Calculated properties

[DFT-PBE] CrRhAs [P-62m, hexagonal]: average volume per atom = 14.9 Å^3/atom [measured: volume 14.58 Å³/atom (diffraction)]
[r2SCAN+U] K2Fe3O6 [P-1, triclinic]: ρ = 3.89 g/cc